## rutile PtO2
LDA results
electronic DOS in a window of about ±0.2 eV centered on the Fermi energy: 0.509 states/eV per atom

## tetragonal Ru2Sr3O5Br2 [I4/mmm, no. 139]
PBEsol results
a: 3.963 Å
c-axis lattice parameter: 25.60 Å
ρ_calc: 5.822 g/cm3
mean nearest-neighbor separation: 2.333 Å

## Na5Cl4Br [R-3m]
PBE0 results
theoretical band gap E_g: 6.26 eV

## trigonal Zn2Hg3MgS6 [P3m1, no. 156], -2.25% uniaxial strain along [0001]
r2SCAN results
theoretical band gap E_g: 0.74 eV

## cubic Ca3AsSb [Pm-3m, no. 221], -1.2% uniaxial strain along [110]
PBE+D3(BJ) results
cell volume per atom: 31.5 A^3/atom

## orthorhombic PbNb2S [Imm2, no. 44]
SevenNet-0 (machine-learned potential) results
bulk modulus K: 138 GPa

## LaScO3 [P3m1]
GW (G0W0 from PBE) results
theoretical band gap E_g: 5.37 eV
lab value: LaScO3 (Pnma): band gap = 6.0 eV (onset of optical conductivity)

## orthorhombic GeSiO4 [Cmmm, no. 65], +3% shear strain between [010] and [100]
PBE results
lowest zone-centre optic mode frequency (negative when imaginary): 190.5 cm^-1
average high-frequency dielectric constant: 3.947

## Ti2TaVSi4 [Pmm2]
PBE results
maximum first-shell bond length around titanium: 2.924 Å

## hexagonal Zn2PH [P-6m2, no. 187]
WC results
electronic DOS in a window of about ±0.2 eV centered on the Fermi energy: 0.077 states/eV per atom

## hexagonal Sc5C3N [P6_3mc, no. 186]
HSEsol results
theoretical band gap E_g: 0.41 eV

## In2GaN3 [Imm2]
r2SCAN results
cell volume per atom: 14.1 A^3/atom

## hexagonal RuScGe [P-62m, no. 189], -2.4% biaxial strain in the (0001) plane
r2SCAN results
a: 6.795 Å
c-axis lattice parameter: 3.566 Å
ρ_calc: 7.638 g/cm3
mean nearest-neighbor separation: 2.581 Å
distance from scandium to the closest atom in its first coordination shell: 2.729 Å
maximum first-shell bond length around scandium: 2.994 Å
lab value: unstrained RuScGe (P-62m): a = 6.948 Å (Guinier powder X-ray diffraction)

## Hg2SSe [P3m1]
SevenNet-0 (machine-learned potential) results
cell volume per atom: 29.0 A^3/atom

## monoclinic GeSi5N8 [Pm, no. 6], -1.5% biaxial strain in the (001) plane
GFN1-xTB (tight binding) results
hole effective mass m_h* harmonically averaged over directions: 1.893 mₑ
E_strain: 5.249 meV per atom
average of the two in-plane principal stresses (tension taken as positive): -4.929 GPa

## orthorhombic FeSc3Y3Sb2 [Amm2, no. 38], +1% uniaxial strain along [010]
PET-OMat-S (machine-learned potential) results
cell volume per atom: 24.6 A^3/atom

## ScInN2 [P4/mmm]
GW (G0W0 from PBE) results
theoretical band gap E_g: 1.36 eV

## Ga6P3As2Sb [Cm], +2% biaxial strain in the (010) plane
PBE results
remark: doubtful: the gap is so narrow that the bands may be crossed or inverted
theoretical lowest direct bandgap: 0.038 eV

## orthorhombic AgAuCsCl3 [Ama2, no. 40], +3.6% biaxial strain in the (001) plane
MACE-MPA-0 (machine-learned potential) results
cell volume per atom: 37.6 A^3/atom

## tetragonal Ga2InN3 [I-4m2, no. 119]
PBE results
G_VRH: 78.99 GPa
Young's modulus E in the Hill approximation: 201.5 GPa
C11: 279.2 GPa
C12: 49.93 GPa
C13: 118.5 GPa

## anhydrite (CaSO4) [Cmcm], -2.4% biaxial strain in the (001) plane, other dimensions held
r2SCAN results
hole effective mass m_h* harmonically averaged over directions: 3.101 mₑ
E_strain: 10.42 meV per atom
average of the two in-plane principal stresses (tension taken as positive): -5.300 GPa

## monoclinic Sn4Ag3Au [P2/m, no. 10], on the lattice of AuCu3Sn4
PW91 results
electronic DOS in a window of about ±0.2 eV centered on the Fermi energy: 0.314 states/eV per atom

## BaCaPd4P4 [I4/mmm]
r2SCAN results
cell volume per atom: 18.1 A^3/atom

## Si2GeSn [P-4m2], +1.5% biaxial strain in the (001) plane, other dimensions held
HSE06 results
theoretical band gap E_g: 0.58 eV

## orthorhombic Co2MgO4 [Pmmn, no. 59]
PBEsol results
remark: doubtful: it includes the strain energy of another functional's geometry
ΔH_f: -1.52 eV/atom

## orthorhombic CoFeSi4 [Imma, no. 74]
MACE-MPA-0 (machine-learned potential) results
ΔH_f: -0.39 eV/atom

## orthorhombic CoRuMo2Si2 [Pmmm, no. 47], -1.2% biaxial strain in the (001) plane
PBE results
electronic DOS in a window of about ±0.2 eV centered on the Fermi energy: 0.676 states/eV per atom
E_strain: 3.901 meV per atom
average of the two in-plane principal stresses (tension taken as positive): -3.444 GPa

## CsCl-type AgSc
TPSS results
cell volume per atom: 19.8 A^3/atom
lab value: volume = 19.86 Å³/atom (diffraction)

## trigonal CuPt2Co5 [P3m1, no. 156]
EAM (force field) results
cell volume per atom: 12.0 A^3/atom

## HfZrO4 [R-3m]
AM05 results
hole effective mass m_h* harmonically averaged over directions: 0.702 mₑ

## SnBr2 [Pnma], -3.6% biaxial strain in the (001) plane
GLLB-SC results
electron effective mass: 0.75 mₑ

## IrIn6Si2O8 [Fm-3m], on the lattice of IrIn6Ge2O8
PBE results
mean nearest-neighbor separation: 2.006 Å
average distance from the Si site to its 4 nearest neighbors: 1.686 Å